{"compound": "Sr2CoTaO6 (100)", "space_group": "Fm-3m", "system": "outermost layer Sr2O2, subsurface CoTaO4, from the bulk band edges", "method": "HSE06 hybrid DFT", "electron affinity (EA) [eV]": 0.91}
{"compound": "Na2ZnCl4", "space_group": "Pnma", "system": "(100) surface, ending in Na over 2 Cl, from the bulk band edges", "method": "r2SCAN meta-GGA", "electron affinity (EA) [eV]": 1.86}
{"compound": "Ag3F8 (10-1)", "space_group": "P21/c", "system": "outermost layer AgF3, subsurface half a layer of F and Ag, from the bulk band edges", "method": "r2SCAN meta-GGA", "electron affinity (EA) [eV]": 7.90}
{"compound": "nickel perrhenate (110)", "space_group": "C2/m", "system": "outermost layer half a layer of O, subsurface half a layer of O and Re, from the bulk band edges", "method": "r2SCAN+U+rVV10", "electron affinity (EA) [eV]": 5.30}
{"compound": "Tutton salt Cs2Cr(SO4)2·6H2O (10-2)", "system": "outermost layer 2 H, subsurface O, from the bulk band edges", "method": "HSE06 hybrid DFT", "electron affinity (EA) [eV]": 0.31}
{"compound": "CsEuBr3", "space_group": "Pnma", "system": "(001) surface, ending in 2 Br over Br, from the bulk band edges", "method": "HSE06 hybrid DFT", "electron affinity (EA) [eV]": 1.95}
{"compound": "KNiCl3", "space_group": "P63cm", "system": "(11-20) surface, ending in KCl over 2 Cl, from the bulk band edges", "method": "r2SCAN+U", "electron affinity (EA) [eV]": 3.08}
{"compound": "Ba2SrO3 (10-12)", "space_group": "P-3m1", "system": "outermost layer Ba2SrO3, subsurface Ba2SrO3, from the bulk band edges", "method": "HSE06 hybrid DFT", "electron affinity (EA) [eV]": 0.46}
{"compound": "zinc selenide (110)", "system": "outermost layer ZnSe, subsurface ZnSe, from the bulk band edges", "method": "r2SCAN meta-GGA", "electron affinity (EA) [eV]": 4.06, "measured": "electron affinity = 4.12 eV ((110) face, photoemission ionisation energy minus band gap)"}
{"compound": "rhombohedral K2LiAlF6", "space_group": "R-3m", "system": "(0001) surface, ending in half a plane of Li over KF3, from the bulk band edges", "method": "r2SCAN meta-GGA", "electron affinity (EA) [eV]": -1.99}
{"compound": "La2Ti3O9", "space_group": "C2/m", "system": "(31-3) surface, ending in half a plane of O over La2Ti3O3, from the bulk band edges", "method": "r2SCAN meta-GGA", "electron affinity (EA) [eV]": 4.29}
{"compound": "SrCaZn2F8 (001)", "space_group": "I-4", "system": "outermost layer 2 F, subsurface CaZn, from the bulk band edges", "method": "r2SCAN meta-GGA", "electron affinity (EA) [eV]": 2.91}
{"compound": "Hg2(H4TeO6)(H6TeO6)·2H2O (010)", "space_group": "P-1", "system": "outermost layer H (out of HO), subsurface O (out of HO), H (out of HO), H, O (out of HO) and O, from the bulk band edges", "method": "r2SCAN+rVV10", "electron affinity (EA) [eV]": 2.12}
{"compound": "Ba3Al10GeO20", "space_group": "C2/m", "system": "(100) surface, ending in 2 O over Ba, from the bulk band edges", "method": "r2SCAN meta-GGA", "electron affinity (EA) [eV]": 0.56}
{"compound": "Ag2Al2TeS3 (001)", "space_group": "C2", "system": "outermost layer S, subsurface Al, from the bulk band edges", "method": "HSE06 hybrid DFT", "electron affinity (EA) [eV]": 4.06}
{"compound": "FeRuO4 (001)", "space_group": "P21/c", "system": "outermost layer O, subsurface O and FeRu, from the bulk band edges", "method": "r2SCAN meta-GGA", "electron affinity (EA) [eV]": 5.76}
{"compound": "ZrNb3(PO4)6 (10-14)", "space_group": "R3", "system": "outermost layer ZrNbO4, subsurface O, from the bulk band edges", "method": "r2SCAN meta-GGA", "electron affinity (EA) [eV]": 4.47}
{"compound": "euclase (BeAlSiO4(OH))", "system": "(010) surface, outermost layer BeOH, subsurface O, from the bulk band edges", "method": "r2SCAN meta-GGA", "electron affinity (EA) [eV]": 1.00}
{"compound": "double perovskite LiLa2ReO6 (010)", "system": "outermost layer O, subsurface O, from the bulk band edges", "method": "r2SCAN meta-GGA", "electron affinity (EA) [eV]": 3.57}
{"compound": "ScZrMoO6 (110)", "space_group": "P42nm", "system": "outermost layer O, subsurface 2 O, from the bulk band edges", "method": "HSE06 hybrid DFT", "electron affinity (EA) [eV]": 4.39}
{"compound": "iron(II) oxide (111)", "space_group": "C2/c", "system": "outermost layer O, subsurface 2 Fe, from the bulk band edges", "method": "r2SCAN+U", "electron affinity (EA) [eV]": 2.18}
{"compound": "NaMnF4", "space_group": "P21/c", "system": "(001) surface, ending in F over F and NaMn, from the bulk band edges", "method": "r2SCAN+U", "electron affinity (EA) [eV]": 5.04}
{"compound": "tellurite (tellurium dioxide)", "system": "(010) surface, outermost layer O, subsurface Te, O and O, from the bulk band edges", "method": "r2SCAN+rVV10", "electron affinity (EA) [eV]": 4.13}
{"compound": "Cr2XeF10 (001)", "space_group": "P-1", "system": "outermost layer F, subsurface CrF, F, F, Xe and F, from the bulk band edges", "method": "HSE06 hybrid DFT", "electron affinity (EA) [eV]": 6.85}